| compound | symmetry | case | method | average volume per atom [Å3/atom] | observed |
|---|---|---|---|---|---|
| copper metasilicate | No. 31 | external pressure of 1.5 GPa | r²SCAN+D4 | 11.4 | CuSiO3 (R-3) at ambient pressure: volume 15.50 Å³/atom (diffraction) |
| ordered YSc0.5In0.5N2 | No. 160 | - | PET-OMAD-S (machine-learned potential) | 13.0 | - |
| lithium indium oxide | No. 187 | 4 GPa, relaxed from P-6m2 | MACE-MPA-0 (machine-learned potential) | 12.4 | - |
| InAlO3 | No. 167 | - | revPBE+D3(BJ) | 10.1 | - |
| LaYV2O6 | No. 164 | ferromagnetic | DFT-PBEsol | 13.0 | - |
| Zr4Al2CN | No. 164 | - | PET-OMat-S (machine-learned potential) | 17.0 | - |
| PdTa2P3F3 | No. 8 | - | r²SCAN+rVV10 | 16.0 | - |
| orthorhombic ZnGeN2 | Pna21 | +1.5% uniaxial strain along [010] | CHGNet 0.3.0 (machine-learned potential) | 11.7 | unstrained ZnGeN2 (Pna21): volume 11.40 Å³/atom (diffraction) |